DFT results

## M'-type dysprosium orthotantalate
r2SCAN results
magnetization M: 0.8 μB/atom

## SrPb (Cmcm), +1% strain applied along the [100] axis
PBE+D3 results
cell volume per atom: 37 Å³/atom
expt.: unstrained SrPb (Cmcm): volume 35.66 Å³/atom (diffraction)

## TaCoCu (Imma)
PET-OMat-S (machine-learned potential) results
lowest zone-center optical phonon frequency (negative if imaginary): -43.64 cm^-1

## Al3InN4 (Pm-3m), -3% uniaxial strain along [110], other dimensions held
LDA results
lowest zone-center optical phonon frequency (negative if imaginary): 178.6 cm^-1

## CuAu-ordered AlGaN2
PBE results
cell volume per atom: 11 Å³/atom

## PtPdGe (I-4m2), in the unit cell of PtNiGe
r²SCAN+rVV10 results
electronic density of states near the Fermi level (within about 0.2 eV): 0.225 states/eV per atom
average Fermi velocity: 11.81 10⁵ m/s

## zirconium(IV) telluride (ZrTe2) (P-3m1), under biaxial strain of +1% in the (0001) plane
PBE+D3(BJ) results
a-axis lattice constant: 3.902 Å
c lattice constant: 6.485 Å
crystallographic density Dx: 6.726 g/cm³
average distance from each atom to its closest neighbor: 2.887 Å
min. Te–1NN distance: 2.887 Å
maximum first-shell bond length around tellurium: 2.887 Å
expt.: unstrained ZrTe2 (P-3m1): density 6.38 g/cm³; unstrained ZrTe2 (octahedral, P-3m1): a = 3.95, c = 6.63 Å (metal-rich sample)

## BaCu2O2 (I4_1/amd), under biaxial strain of -4.5% in the (100) plane
rigid-ion Morse (force field) results
strain energy: 35.90 meV/atom
average in-plane stress (tensile positive): -8.805 GPa